Simulation summary

With PBEsol+DMFT, we obtain for the Ti2CuAl3(10-10) surface in P6_3/mmc (4.4 Å film) a theoretical Eg of 0.00 eV.
Calculations on the Y4AgZn(110) surface in P4/mmm (7.5 Å film) with LDA yield a theoretical Eg of 0.00 eV.
Calculations on the CoSn4(101) surface in P4/nbm (8.3 Å film) with SOGGA yield a theoretical Eg of 0.00 eV.
Calculations on HfNiGa in P-62m with SG4 yield a theoretical Eg of 0.00 eV.
Calculations on Cs3PSeS2 in Cm with WC yield a theoretical Eg of 2.38 eV.
Calculations on the (110) surface of Hf4CuZn3 in P4/mmm (11.4 Å film) with HSE06 yield a theoretical Eg of 0.00 eV.
With r2SCAN, we obtain for the AgCuZn2(11-20) surface in R-3m (6.9 Å film) a theoretical Eg of 0.00 eV.
With HISS, we obtain for Ni12AlAgCu2 in P-1 a theoretical Eg of 0.00 eV.
Measurements on H2V2O5 (C2/m) find an optical gap of 1.2 eV (nanostructure, absorption onset from reflectance). With GAM, we obtain for the H2V2O5(100) surface in C2/m (17.9 Å film) a theoretical Eg of 0.00 eV.
With HSE06, we obtain for VMo4 in R-3m a theoretical Eg of 0.00 eV.
Calculations on the BaGaSbF(101) surface in P4/nmm (8.3 Å film) with TM yield a theoretical Eg of 0.47 eV.
Calculations on the Pt5Zn4Ga(101) surface in P4/mmm (11.2 Å film) with HSE06 yield a theoretical Eg of 0.00 eV.
Calculations on an atomically thin sheet of HfSeTe in Cm (2 layers) with rVV10 yield a theoretical Eg of 0.00 eV.
With HSEsol, we obtain for Rh2NiAl4 in R-3m a theoretical Eg of 0.00 eV.
With PBEsol, we obtain for Lu2SnGeO7 in Imma a theoretical Eg of 2.83 eV.
With PBEsol+DMFT, we obtain for Hf3Fe2In in P4/mmm a theoretical Eg of 0.00 eV.